DFT results

| crystal | space group | theory | result | lab value |
|---|---|---|---|---|
| K2Se3 | Cmc21 | DFT (LDA) | volume 27.3 Å³/atom | volume 30.89 Å³/atom (diffraction) |
| D022 NbAl₃ | I4/mmm, #139 | PW91 | volume 16.0 Å³/atom | - |
| hcp Co | P63/mmc | DFT-PBEsol | volume 10.4 Å³/atom | volume 11.08 Å³/atom (diffraction) |
| Hf₂Ti₂CN₃ | R3̄m, #166 | SevenNet-l3i5 (machine-learned potential) | energy of formation -1.57 eV/atom | - |